* NiB (Cmcm), -0.8% biaxial strain in the (100) plane: DFT (PBEsol) cell length a 2.923 Å, b-axis length 7.244 Å, unit-cell parameter c 2.944 Å, density 7.407 g/cc, average nearest-neighbor distance 1.919 Å, minimum distance from B to its nearest neighbors 1.775 Å [lab value: NiB (Cmcm): a = 2.925, b = 7.396, c = 2.966 Å (diffraction, on the paper's own axes); unstrained NiB (CrB type, Cmcm): density 7.13 g/cm³]
* sulvanite Cu$_{3}$NbSe$_{4}$ (P$\bar{4}$3m): DFT (PBE) computed minimum direct energy gap 1.794 eV [lab value: smallest direct gap 2.45 eV (powder, optical absorption)]
* antifluorite Na$_{2}$Se (Fm$\bar{3}$m): DFT (PBEsol) volume per atom 26 Å^3/atom [lab value: volume 26.31 Å³/atom (diffraction)]
* ScNi$_{2}$Si$_{2}$ (I4/mmm): DFT-LDA electronic density of states near the Fermi level (within about 0.2 eV) 0.691 states/eV per atom